diffusion Monte Carlo on cohesion (with LDA's fixed nodes, against r2SCAN) run on MgB7 [Imma, No. 74] finished: correction by diffusion Monte Carlo to the cohesive energy = -0.18 eV per atom
DFT (r2SCAN) run on Na2FeSO4F2 [C2/c, No. 15] finished: energy of formation = -2.07 eV/atom
DFT (PBE) run on CrCu2O4 [I41/amd, No. 141] finished: net moment = 0.00 μB/atom
DFT (r2SCAN) run on Ag6ZrF14 [C2/m] finished: volume = 15.8 Å³/atom
DFT (PBE) run on LaSI [Pnma, No. 62] finished: net moment = 0.00 μB/atom
DFT (PBE) run on BiInAuPdLa [P4/nmm, No. 129] finished: volume = 25.0 Å³/atom
DFT (PBE) run on TaB [Pnma, No. 62] finished: bulk modulus = 288 GPa; vs lab value: TaB (Cmcm): bulk modulus 302 GPa (compression measurement)
DFT (PBE) run on Ni2CaSi [P63/mmc, No. 194] finished: volume = 17.1 Å³/atom; vs lab value: volume 17.16 Å³/atom (diffraction)
r2SCAN+U+rVV10 run on MoNbCl6 [P1, No. 1] finished: density = 3.55 g/cm³, energy above competing phases = 70 meV/atom
hybrid DFT (HSE06) run on orthorhombic CaKCl3 finished: calculated least direct gap = 7.09 eV
DFT (r2SCAN) run on Ca3Au [Pnma] finished: calculated band gap = 0.00 eV
r2SCAN+U run on FeCsF3 [I4/mcm, No. 140] finished: energy of formation = -2.75 eV/atom
DFT (r2SCAN) run on SnAgLu [P63mc, No. 186], (0001)-oriented surface finished: surface energy = 1.37 J/m2
hybrid DFT (HSE06) run on PdTlF6 [P42/m, No. 84] finished: calculated band gap = 2.38 eV
DFT (r2SCAN) run on Eu4Se3F4 [Amm2, No. 38] finished: volume = 20.7 Å³/atom
DFT (r2SCAN) run on AlCs2HF4 [P4/mmm, No. 123] finished: energy of formation = -2.85 eV/atom